Calculated properties

NaAg₂ScCl₆ (R3̄), uniaxial strain ∥ [11̄00]: +2% by r²SCAN+D3(BJ) => mean electronic relative permittivity 3.429, long-wavelength refractive index (mean over directions) 1.852
Rb₂H₂SSe (Pm) by SevenNet-l3i5 (machine-learned potential) => lowest optical phonon at the zone centre (negative if imaginary) 28.32 cm⁻¹
Nb3CrC4 (Pm-3m) by DFT-r2SCAN => density of states within about 0.4 eV of the Fermi level 0.308 states/eV per atom, spin polarisation near the Fermi level -1.87 %, highest zone-centre vibration of the computed cell 610.2 cm⁻¹, largest spin moment on one atom 2.350 μB
Sr2GaSi (Amm2) by PET-OMAD-S (machine-learned potential) => formation energy -0.48 eV per atom
LaInGaSn (Pmmm) by DFT (LDA) => density of states within about 0.2 eV of the Fermi level 0.468 states/eV per atom
BaAl (Imma) by DFT-PBEsol => lattice constant a 3.982 Å, lattice constant b 5.654 Å, lattice constant c 11.24 Å, density 4.314 g/cm³, mean distance to the nearest neighbour 3.092 Å [experiment: BaAl (phase not stated): density = 3.924 g/cm³ (X-ray density)]
gallium phosphide (P6̄m2) by MS-B86bl => volume 17.4 Å³ per atom [experiment: GaP (F-43m): volume = 20.24 Å³/atom (diffraction)]
Ti3InGa2 (P4/mmm) by DFT-PBEsol => formation energy -0.42 eV per atom
HfZr₃C (Pm3̄m) by TM => density of states within about 0.2 eV of the Fermi level 1.182 states/eV per atom
CaLa₂Zn (P4/mmm), (100) biaxial strain, ε = +1.6% by DFT-HSE06 => calculated band gap 0.00 eV
Pb₃CaTe₄ (Cmmm) by DFT-PBEsol (remark: doubtful) => static dielectric constant 76.8
YPdMgGe₂ (I4̄m2) by PBEsol+SOC => density of states within about 0.2 eV of the Fermi level 0.217 states/eV per atom
PbZn3Te4 (R3m) by WC (remark: doubtful: it includes the strain energy of another functional's geometry) => formation energy -0.28 eV per atom
Ta₃WMo₂ (P4/mmm) by DFT-HSE06 => volume 16.6 Å³ per atom
KSc₂NbO₆ (R3) by DFT-r2SCAN => lowest optical phonon at the zone centre (negative if imaginary) 128.2 cm⁻¹, mean electronic relative permittivity 4.234, long-wavelength refractive index (mean over directions) 2.058, birefringence (extraordinary less ordinary index) -0.061
zinc molybdate (I4₁/a), at p = 8 GPa by DFT-HSE06 => lowest optical phonon at the zone centre (negative if imaginary) -31.66 cm⁻¹
Sc₂GaN₃ (I4/mmm), (001) biaxial strain, ε = +2% by ωB97X => calculated band gap 6.30 eV
Ti₂SiGe₃ (P3m1), lattice parameters set to Sn₂SiGe₃ values by DFT-PBEsol (remark: without LO-TO splitting) => highest zone-center phonon frequency 321 cm⁻¹
Ti₂ZrS₄Se₂ (P3m1), (0001) biaxial strain, ε = +0.5% by r²SCAN+D3(BJ) => volume 21.4 Å³ per atom
K₂AgIrCl₆ (P3̄m1) by PET-OMat-S (machine-learned potential) => volume 29.5 Å³ per atom
Zn₂OS (I4̄2d), (100) biaxial strain, ε = -1.2% by DFT-r2SCAN => volume 15.1 Å³ per atom
CsRbCa2As2 (P4mm) by MACE-MPA-0 (machine-learned potential) => shear modulus (Hill average) 10.59 GPa, Young's modulus (Hill average) 27.40 GPa, elastic constant C11 47.60 GPa, elastic constant C12 9.57 GPa, elastic constant C13 16.63 GPa, elastic constant C33 24.41 GPa
RbK₂H₂F (I4/mmm), (001) biaxial strain, ε = +0.75% by M08-SO => calculated smallest direct gap 6.760 eV
Nb₂WB₆ (R3̄m) by DFT (LDA) (remark: doubtful: it includes the strain energy of another functional's geometry) => energy of mixing from NbB2 and WB2 in the P6/mmm structure -3.054 meV/atom